| crystal | symmetry | system | theory | result | measured |
|---|---|---|---|---|---|
| t-tellurium | - | under uniaxial strain of +3.6% in the [0001] direction | rev-vdW-DF2 | atomic volume 34.6 Å³/atom | unstrained Te (P3221): volume = 33.77 Å³/atom (diffraction) |
| C3Si2Ti | P3m1, no. 156 | biaxially strained by -4.5% in the (0001) plane | PET-OMat-S (machine-learned potential) | atomic volume 10.6 Å³/atom | - |
| N5TaTi2VZr | Imm2, no. 44 | under uniaxial strain of -1.5% in the [001] direction | SevenNet-0 (machine-learned potential) | E_strain 1.469 meV/atom; applied uniaxial stress (σ > 0 for tension) -3.081 GPa | - |
| Hf8C5 | R-3m | - | GGA-PBE | volumetric mass density 12.40 g/cm^3; mean distance to the closest neighbouring atom 2.275 Å; unit-cell parameter a 6.565 Å; c lattice constant 16.01 Å; average distance from the Hf site to the atoms in its nearest-neighbour shell 2.288 Å | - |